| Compound | Space group | Case | Theory | Remark | Result | experimental value |
|---|---|---|---|---|---|---|
| rhombohedral ordered In0.5Ga0.25Al0.25Sb | R3m | - | PET-OMat-S (machine-learned potential) | without LO-TO splitting | highest Γ-point phonon frequency 299 cm^-1 | - |
| HfWTi3C5 | R3m | -0.5% biaxial strain in the (0001) plane | PBE | - | cell volume per atom 11 Å3/atom | - |
| tetragonal MoTiBa2O6 | P4/mmm | - | r2SCAN+rVV10 | - | average DOS within approximately ±0.2 eV of the Fermi level 0.253 states/eV per atom | - |
| sinoite (Si2N2O) | - | +2% uniaxial deformation along [100], cell otherwise fixed | PBE0@PBE | - | calculated Eg (direct) 7.114 eV | - |
| rhombohedral SnHfS4 | R-3m | - | SevenNet-0 (machine-learned potential) | without LO-TO splitting | highest Γ-point phonon frequency 283 cm^-1 | - |
| HgZnS2 | P3m1 | - | r2SCANh | - | calculated bandgap 1.5 eV | - |
| trigonal ordered Hg0.5Cd0.5S0.75Se0.25 | P3m1 | lattice parameters set to Hg2Zn2S3Se values | PBEsol | - | mean NN distance 2.445 Å; mean distance between the cadmium site and the 4 closest atoms 2.449 Å | - |
| cubic BiTlCs2Br6 | Fm-3m | -1.6% isotropic strain within the (001) plane | HSE06@PBE | - | calculated bandgap 2.0 eV | - |
| B3 AlP | - | +1.6% uniaxial deformation along [110], cell otherwise fixed | PBEsol | without LO-TO splitting | highest Γ-point phonon frequency 429 cm^-1 | unstrained AlP (F-43m): zone-centre TO phonon 13.2 THz, or 440.3 cm⁻¹ |
| Ge4SSe2Te | Pm | -0.5% uniaxial strain along [010] | LDA | - | calculated bandgap 0.6 eV | - |
| trigonal Ga2InSb3 | P3m1 | 1.5 GPa | LAK | - | calculated bandgap 0.4 eV | - |
| orthorhombic NiCo2Si6 | Immm | under uniaxial strain of +1.5% in the [001] direction | MACE-MPA-0 (machine-learned potential) | - | E_strained − E_unstrained 1.809 meV per atom; uniaxial stress (tension positive) 2.946 GPa | - |
| orthorhombic ordered Mg0.25Cd0.5Zn0.25O | Amm2 | - | PBE | doubtful: it includes the strain energy of another functional's geometry | E_form -1.5 eV/atom | - |
| Mg2HgSeTe2 | I-4m2 | +3.6% biaxial strain in the (001) plane, other dimensions held | PBEsol | - | mean NN distance 2.766 Å; smallest first-neighbour distance of mercury 2.868 Å; maximum first-shell bond length around mercury 2.868 Å | - |
| trigonal ordered CdS0.125Se0.5Te0.375 | P3m1 | - | r2SCAN0 | - | calculated Eg (direct) 1.700 eV | - |
| WTe2 | - | two-dimensional crystal, uniaxial strain εxx = +3%, x ∥ shortest lattice vector | PBEsol | - | electron affinity χ 3.7 eV | - |
| rhombohedral Ga2InScO6 | R3 | R3 site ordering, fraction of unlike pairs = 46% | MACE-MPA-0 (machine-learned potential) | - | E_form -2.3 eV/atom | - |
| GeSi5C6 | P31m | +0.5% biaxial strain in the (10-10) plane | LDA | - | average electron effective mass 0.34 m_0 | - |
| tetragonal NbYO4 | P-4m2 | - | PBE | doubtful: it includes the strain energy of another functional's geometry | E_form -3.0 eV/atom | - |
| WMoS6 | Pmma | - | r2SCAN | - | calculated bandgap 0.0 eV | - |
| hexagonal Al2NP | P-6m2 | - | HSE06 | - | calculated Eg (direct) 1.787 eV | - |
| Pb2SSe | - | sheet, +1% biaxial strain in its plane | LDA (VWN) | doubtful | average electron effective mass 0.14 m_0 | - |
| cubic TaBiBa2O6 | Fm-3m | +1.6% biaxial strain in (001), no Poisson relaxation | HSE06 | - | calculated bandgap 3.8 eV | TaBiBa2O6 (R-3): band gap 3.2 eV (film, 40 nm, optical absorption) |
| tetragonal IrTiSr2S6 | I4/m | 3 GPa | PBE | - | unit-cell edge length a 6.223 Å; lattice parameter c 10.41 Å; ρ 5.004 g/cm3; mean NN distance 2.487 Å; smallest first-neighbour distance of iridium 2.341 Å; maximum first-shell bond length around iridium 2.499 Å | - |